Computed values

- rhombohedral Ga2SrSb2O7 in R32: HSE06 hybrid DFT calculated least direct gap 4.56 eV, calculated band gap with spin-orbit coupling 4.26 eV
- cubic ordered Mg0.25Cd0.75O in P-43m, fluorine interstitial defect: the study of a defect (r²SCAN, against HSE06's band edges, with one trapped carrier's self-interaction removed) defect's formation energy in mid-gap, under the growth that favours it 2.70 eV, interstitial's formation energy in mid-gap, from its element -0.63 eV
- trigonal VFeTe2 in P-3m1: HSE06 hybrid DFT calculated band gap 0.95 eV
- rhombohedral ZnNi16Y2 in R3m: r2SCAN meta-GGA volume 12.3 Å³/atom
- orthorhombic Cd(NO3)(OH)·H2O in Pbca: r²SCAN+rVV10 formation energy -0.93 eV/atom
- orthorhombic CuTb2KS4 in Cmcm: r²SCAN+rVV10 volume 22.5 Å³/atom [measured: volume 22.82 Å³/atom (diffraction)]
- ilmenite-type SnZnO3: r2SCAN meta-GGA density-of-states mass of the electrons 0.22 mₑ, density-of-states mass of the holes 11.87 mₑ, electrons' least distance to the next band, among the states near their edge 3.93 eV, electron mass in the lightest direction 0.22 mₑ, electron mass in the heaviest direction 0.23 mₑ, distance from the electrons' edge to the other spin's 0.00 eV
- Ta5Ni4P4 in I4/m: r2SCAN meta-GGA volume 13.2 Å³/atom